DFT results

compound & symmetry & method & remark & result & expt. \\
\hline
Al2InPb2PtSr3 & Amm2 & PET-OMAD-S (machine-learned potential) & without LO-TO splitting & highest zone-center phonon frequency 284 cm-1 & - \\
Li2GeF6 (lithium hexafluorogermanate) & P321 & r2SCAN & - & volume 10.3 Å³/atom & volume = 10.48 Å³/atom (diffraction) \\
ordered Al2Sn0.5Si0.5Te & I-4 & HSE06 & - & volume 28.2 Å³/atom & - \\
Ga3HfPt4Sr2 & P-4m2 & HSE06 & - & density of states within about 0.2 eV of the Fermi level 0.380 states/eV per atom & - \\
C2TaTi2 & P6_3/mmc & LDA & doubtful: it includes the strain energy of another functional's geometry & formation energy -0.69 eV/atom & - \\
Ca2CoO6Os & I4/m & PBEsol & - & density of states within about 0.2 eV of the Fermi level 0.779 states/eV per atom; spin polarisation near the Fermi level -4.35 %; largest spin moment on one atom 2.372 μB & - \\
A15 Cr3Rh & - & SevenNet-0 (machine-learned potential) & - & volume 12.5 Å³/atom & - \\
Mn2Ni3Au3 & Pmmm & PBEsol & - & formation energy -0.04 eV/atom & - \\